- B7As3Sb4 in #146, -3.6% (0001) biaxial strain, out-of-plane dimension fixed: HSE06 hybrid DFT theoretical VBM–CBM gap 1.23 eV
- Sc4RuAg3 in P4/mmm: PET-OMat-S (machine-learned potential) lowest optical-branch frequency at the BZ center (negative for an imaginary mode) 57.78 cm⁻¹
- Ru4Pd4Ni in #139: r2SCAN meta-GGA atomic volume 13.9 Å³/atom
- MgAg2SnTe4 in #42: PBE0-1/3 (remark: doubtful: it includes the strain energy of another functional's geometry) configurational energy (I-4 ordering taken as zero) 8.972 meV per atom
- Hf4MoSi3C8 in P3m1: PET-OMat-S (machine-learned potential) (remark: without LO-TO splitting) ω_max(Γ) 795 cm⁻¹
- HfSi3C4 in #38, Imm2 ordering, 42% unlike pairs: HSE06 hybrid DFT E_form -0.09 eV per atom
- PaAsTe in P4/nmm: SevenNet-l3i5 (machine-learned potential) C44 31.30 GPa, Hill-averaged Poisson ratio 0.319, polycrystalline P-wave velocity 3.402 km/s, transverse elastic wave velocity in the polycrystal 1.753 km/s, Debye temperature derived from elastic moduli 198.2 K
- strontium copper tungstate (Sr2CuWO6) in #12: SevenNet-l3i5 (machine-learned potential) (remark: without LO-TO splitting) ω_max(Γ) 774 cm⁻¹; vs measured: Sr2CuWO6 (I4/m): highest zone-centre phonon = 857 cm⁻¹ (polycrystal, 295 K, Raman)
- WMoCo3Al3 in #25: r2SCAN meta-GGA magnetic moment per atom 0.67 μB/atom
- thallous nitrite (TlNO2) in #152, +2.4% (0001) biaxial strain, out-of-plane dimension fixed: DFT (PBEsol) electron band mass 1.10 m_e
- BaCdPCl in #160, using the BaSrPCl cell parameters: r2SCAN meta-GGA shear modulus (VRH average) 7.54 GPa, isotropic Young's modulus in the Voigt–Reuss–Hill (VRH) scheme 18.35 GPa, C11 59.71 GPa, C12 11.55 GPa, C13 1.49 GPa
- C2H9N11O8 in #15: HSE06+D3(BJ) theoretical minimum direct band gap 4.702 eV, reciprocal of the direction-averaged inverse hole effective mass 8.041 m_e